First-principles data

At the DFT-r2SCAN level, Ba2Pd4Bi3As (I4mm) shows a calculated Eg of 0.00 eV.

At the HSE06@PBE level, ordered Al₀.₅Ga₀.₅N (100) (Pca2₁) (5.5 Å thick film) shows a calculated Eg of 3.34 eV.

According to DFT (LDA), tetragonal LaVO4 (I41/amd) has a calculated Eg of 2.96 eV. Experimentally, LaVO4 (monoclinic monazite, P21/c) has a band gap of 3.5 eV (powder).

At the DFT-PBEsol level, ordered W₀.₅Mo₀.₅ (001) (Pmmm) (15.6 Å thick film) shows a calculated Eg of 0.00 eV.

At the DFT-HSE06 level, strontium cerate (112̄0) (P3m1) (9.6 Å thick film) shows a calculated Eg of 3.57 eV.

At the HSE06@PBE level, an ultrathin sheet of SnSSe (P6₃mc) (2 ML) shows a calculated Eg of 1.32 eV. Experiment gives SnSSe (alloy, P-3m1) a band gap of 1.59 eV (nanostructure, diffuse reflectance).

According to HSE06@PBE, MgZn₂Si₃N₆ (Cm) has a calculated Eg of 2.46 eV.

At the HSE06@PBE level, the (11-20) surface of MgZnO2 (R3m) (8.1 Å film) shows a calculated Eg of 3.67 eV. Experiment gives MgZnO2 (alloy, P63mc) a band gap of 4.5 eV (film).

According to DFT-PBEsol, face-centered tetragonal indium (001) (13.6 Å thick film) has a calculated Eg of 0.00 eV. Measurements on bulk In (I4/mmm) find a band gap of 0 eV (a metal, no gap).

At the DFT-PBE level, a (001) film of NiB (about 9 Å thick) shows a calculated Eg of 0.00 eV.

At the PBE0@PBE level, the (100) surface of GeSiO4 (Pmn21) (6.9 Å film) shows a calculated Eg of 3.85 eV.

At the HSE06@PBE level, ordered Si₀.₇₅Ge₀.₂₅O₂ (P3m1) shows a calculated Eg of 6.31 eV.